First-principles data

wurtzite CdTe; TASK; calculated E_g 1.96 eV; vs experimental value: CdTe (wurtzite, P63mc): band gap = 1.53 eV (nanostructure, micro-photoluminescence)
InZnAsSe in #160, +1% biaxial strain in the (0001) plane, other dimensions held; DFT-HSE06; calculated E_g 0.93 eV
TiCs2F6 in #225; vdW-DF2; V/N 21.3 A^3/atom; vs experimental value: TiCs2F6 (P-3m1): volume = 18.59 Å³/atom (295 K, diffraction)
Cd5SSe4 in I-4; BEEF-vdW; E_form -0.63 eV/atom
B20 RuGe in #198, -2% uniaxial strain along [001]; SOGGA; softest optical mode frequency at q = 0 (negative if unstable) 117.1 cm^-1
SnSi3Ge4 in #215; PET-OMAD-S (machine-learned potential); maximum phonon frequency at Γ (simulation cell) 378.3 cm^-1; formation energy referenced to the F-43m phases of SiGe and SnGe 33.86 meV per atom
Hg2Ag2P2Se7S in #1; r²SCAN+SOC (remark: doubtful: it includes the strain energy of another functional's geometry); formation energy referenced to the Pc phases of AgHgPS4 and AgHgPSe4 2.191 meV per atom
NbYO4 in #216; DFT-HSE06; V/N 31.8 A^3/atom; vs experimental value: NbYO4 (C2/c): volume = 12.22 Å³/atom (diffraction)
RbB2NbO6 in #148, on the lattice of KB2NbO6; GW (G0W0@HSE06); calculated direct gap E_g,dir 5.076 eV
AuCu6Ge in P-6m2; DFT-r2SCAN; V/N 12.7 A^3/atom
Al7Ag in #123; r²SCAN+SOC (remark: doubtful); near-Fermi-level density of states (DOS, window half-width ≈ 0.2 eV) 0.348 states/eV per atom
Zn5Ag in #189; DFT-r2SCAN; near-Fermi-level density of states (DOS, window half-width ≈ 0.4 eV) 0.168 states/eV per atom
CdMgC2N4 in #166, 2 + 2 superlattice; DFT-r2SCAN; crystal density 3.725 g/cm³; average nearest-neighbour interatomic distance 1.494 Å; unit-cell parameter a 3.402 Å; unit-cell parameter c 57.82 Å; average nearest-neighbor distance around Mg (CN = 6) 2.247 Å; average nearest-neighbor distance around Cd (CN = 6) 2.340 Å
ScZrAl in I4mm; PET-OMat-S (machine-learned potential); V/N 21.0 A^3/atom
WSc2Y4O12 in #1; PET-MAD-S 1.6 (machine-learned potential); transverse acoustic velocity v_T in polycrystalline form 3.532 km/s; Debye temperature from elastic wave velocities 501.8 K
Cs2KI3 in P-3m1; DFT-HSE06; V/N 54.7 A^3/atom